At the r²SCAN+D3(BJ) level, ordered PtS0.5Se1.5 (#10) shows a cell volume per atom of 20.6 A^3/atom.
At the GGA-PBEsol level, the (11-20) surface of ZrWC2 (P-6m2) (7.6 Å film) shows a work function of 3.45 eV.
According to GGA-PBE, the (11-20) surface of ordered In0.5Al0.5P0.5Sb0.5 (#156) (thickness t = 8.5 Å) has an average nearest-neighbor distance of 2.515 Å, a z_max − z_min of the slab's atomic positions of 7.718 Å and a separation of the closest pair of atoms of 2.352 Å.
At the GGA-PBE level, a 2D form of ordered Sc2Se0.5S2.5 shows a lattice parameter a of 3.534 Å, a lattice constant b of 13.88 Å and a thickness t measured between outermost atomic centres of 6.298 Å.
At the PBEsol+D3 level, calcite calcium carbonate (#167) shows a cell volume per atom of 12.0 A^3/atom. Measurements on it find a volume of 12.27 Å³/atom (diffraction).
According to GGA-PBEsol, a 2D form of gallium monoselenide has an electron affinity χ of 3.78 eV.
According to DFT-LDA, the (100) surface of Nb3B2 (P4/mbm) (9.2 Å film) (remark: doubtful: it includes the strain energy of another functional's geometry) has a surface formation energy of 3.61 J m⁻².
According to PET-OMat-S (machine-learned potential), a sheet of GeScSbSe4 (R3m) (1 layer) (remark: doubtful: it includes the strain energy of another functional's geometry) has a formation energy of -0.40 eV atom⁻¹.